| crystal | symmetry | system | method | remark | result | lab value |
|---|---|---|---|---|---|---|
| tetragonal FeSbO4 | I41md, no. 109 | - | DFT (PBEsol) | - | crystal density 6.075 g/cc; mean nearest-neighbour (NN) spacing 1.983 Å; lattice constant a 6.534 Å; unit-cell edge length c 6.186 Å; average distance from the Sb site to its 6 nearest neighbors 2.000 Å | FeSbO4 (rutile, P42/mnm): density = 6 g/cm³ (powder) |
| rhombohedral BaPbSeTe | R3m, no. 160 | - | hybrid DFT (HSE06) | - | crystal density 6.379 g/cc; mean nearest-neighbour (NN) spacing 3.231 Å; lattice constant a 4.663 Å; unit-cell edge length c 22.86 Å; average distance from the Pb site to its 6 nearest neighbors 3.233 Å | - |
| hexagonal LaLi3Al2 | P6/mmm, no. 191 | - | DFT (r2SCAN) | - | crystal density 2.776 g/cc; mean nearest-neighbour (NN) spacing 2.884 Å; lattice constant a 5.559 Å; unit-cell edge length c 4.776 Å; average distance from the Li site to its 8 nearest neighbors 2.828 Å | - |
| AlB2-type MgB2 | P6/mmm | - | DFT (r2SCAN) | - | crystal density 2.671 g/cc; mean nearest-neighbour (NN) spacing 2.010 Å; lattice constant a 3.065 Å; unit-cell edge length c 3.510 Å; average distance from the Mg site to its 12 nearest neighbors 2.492 Å | density = 2.57 g/cm³, a = 3.086, c = 3.524 Å (hexagonal AlB2-type, ceramic, X-ray diffraction) |
| hexagonal CsAcS2 | P63/mmc, no. 194 | - | hybrid DFT (HSE06) | - | crystal density 5.037 g/cc; mean nearest-neighbour (NN) spacing 3.155 Å; lattice constant a 4.464 Å; unit-cell edge length c 16.20 Å; average distance from the S site to its 3 nearest neighbors 3.012 Å | - |
| A15 Nb3Sb | - | -2% uniaxial strain along [001] | DFT (r2SCAN) | - | crystal density 9.144 g/cc; mean nearest-neighbour (NN) spacing 2.694 Å; shortest Sb–X distance (X in the first shell) 2.909 Å; longest Sb–neighbour distance in the first coordination sphere 2.962 Å; strain averaged over the two transverse directions 0.477 % | unstrained Nb3Sb (β-W, Pm-3n): density = 8.83 g/cm³ |
| V3Rh2 | C2/c | - | DFT (r2SCAN) | - | crystal density 8.834 g/cc; mean nearest-neighbour (NN) spacing 2.478 Å; lattice constant a 9.343 Å; unit cell dimension b 4.877 Å; conventional-cell β 108.8 degrees; average distance from the Rh site to its 12 nearest neighbors 2.690 Å | - |
| tetragonal PtCo2Ge2 | P4/mbm, no. 127 | - | DFT (r2SCAN) | - | crystal density 11.93 g/cc; mean nearest-neighbour (NN) spacing 2.450 Å; lattice constant a 6.816 Å; unit-cell edge length c 2.745 Å; average distance from the Pt site to its 14 nearest neighbors 2.828 Å | - |
| LaAu4In2 | I4/mmm | - | DFT (r2SCAN) | - | crystal density 12.95 g/cc; mean nearest-neighbour (NN) spacing 2.865 Å; lattice constant a 7.192 Å; unit-cell edge length c 5.734 Å; average distance from the La site to its 4 nearest neighbors 3.103 Å | - |
| monoclinic CdZn3O4 | Cm, no. 8 | - | DFT (r2SCAN) | - | crystal density 5.979 g/cc; mean nearest-neighbour (NN) spacing 1.998 Å; lattice constant a 12.20 Å; unit cell dimension b 3.315 Å; unit-cell edge length c 5.782 Å; conventional-cell β 117.8 degrees | - |
| trigonal Tl2S | P-3m1, no. 164 | - | DFT (r2SCAN) | - | crystal density 7.664 g/cc; mean nearest-neighbour (NN) spacing 2.932 Å; lattice constant a 4.185 Å; unit-cell edge length c 6.296 Å; average distance from the S site to its 6 nearest neighbors 2.932 Å | a = 4.05, c = 6.063 Å (diffraction); Tl2S (carlinite, R-3): density = 8.39 g/cm³ (single crystal) |
| tetragonal Fe3CoNi4 | P4/mmm, no. 123 | - | DFT (PBEsol) | - | crystal density 8.979 g/cc; mean nearest-neighbour (NN) spacing 2.455 Å; lattice constant a 2.455 Å; unit-cell edge length c 14.16 Å; average distance from the Ni site to its 12 nearest neighbors 2.471 Å | - |
| rhombohedral Mg2RuFeO6 | R3, no. 146 | R3 order with 23% unlike pairs | DFT (r2SCAN) | doubtful | crystal density 4.830 g/cc; mean nearest-neighbour (NN) spacing 1.946 Å; lattice constant a 5.104 Å; unit-cell edge length c 27.57 Å | - |
| monoclinic K2NaAg3C6 | C2/m, no. 12 | - | hybrid DFT (HSE06) | - | crystal density 2.993 g/cc; mean nearest-neighbour (NN) spacing 1.857 Å; lattice constant a 12.06 Å; unit cell dimension b 5.948 Å; unit-cell edge length c 7.915 Å; conventional-cell β 103.9 degrees | - |
| trigonal ErAlSi2 | P-3m1, no. 164 | - | DFT (PBEsol) | - | crystal density 5.475 g/cc; mean nearest-neighbour (NN) spacing 2.552 Å; lattice constant a 4.071 Å; unit-cell edge length c 10.58 Å; average distance from the Er site to its 9 nearest neighbors 2.998 Å | - |
| tetragonal YAsO4 | I41/amd, no. 141 | - | DFT (PBEsol) | - | crystal density 5.759 g/cc; mean nearest-neighbour (NN) spacing 2.149 Å; lattice constant a 5.167 Å; unit-cell edge length c 9.842 Å; average distance from the As site to its 8 nearest neighbors 2.120 Å | density = 4.85 g/cm³ (chernovite (zircon type)), a = 6.89, c = 6.269 Å (diffraction) |